DFT results

orthorhombic Sn2In6Ag2AuCu5 (#42) by DFT (r2SCAN) -> average volume per atom 19 Å³/atom
Ta2N (P-31m), +2.4% uniaxial strain along [1-100] by DFT (r2SCAN) -> average volume per atom 13 Å³/atom
monoclinic strontium mercury phosphide (Sr3Hg2P4) (#12), under biaxial strain of +1% in the (010) plane by PET-OMat-S (machine-learned potential) -> average volume per atom 26 Å³/atom
tetragonal Ni2Co2GeSi (#99) by TM (remark: doubtful) -> average volume per atom 11 Å³/atom
tetragonal intermetallic MnFeCo3Ni3 (#99), under biaxial strain of +1.2% in the (001) plane by DFT (PBEsol) -> average volume per atom 11 Å³/atom
tetragonal intermetallic MnRh2Pb4 (#123) by hybrid DFT (HSE06) (remark: not the ground state) -> average volume per atom 22 Å³/atom
1T-VSe2 (P-3m1), at 1 GPa by rVV10 -> average volume per atom 20 Å³/atom
ZrSnPtSe3Te3 (Cm) by r²SCAN+D3(BJ) -> average volume per atom 27 Å³/atom
tetragonal Np (#129), under biaxial strain of +3% in the (001) plane by CHGNet 0.3.0 (machine-learned potential) (remark: doubtful: it relaxed to a cell whose proportions differ from the given one's by over 8%) -> average volume per atom 19 Å³/atom [experiment: unstrained Np (Pnma): volume = 19.22 Å³/atom (diffraction)]
tetragonal beryllium zinc tin arsenide (BeZnSn2As4) (#82) by PET-MAD-S 1.6 (machine-learned potential) -> average volume per atom 24 Å³/atom
tetragonal intermetallic MgTaAu6 (#123), under biaxial strain of -1.2% in the (100) plane by PET-MAD-S 1.6 (machine-learned potential) -> average volume per atom 18 Å³/atom
orthorhombic Cd3MgS3Se (#47) by DFT (r2SCAN) -> average volume per atom 20 Å³/atom